Compound & Space group & Functional & Total (electronic + ionic) dielectric constant & expt. \\
\hline
SrIn2O4 & Pnma & PBEsol & 15 & static permittivity = 12.3 (polycrystal, 96.5% dense, microwave dielectric measurement) \\
BaBi₂O₄ & C2/m, no. 12 & PBEsol & 31 & - \\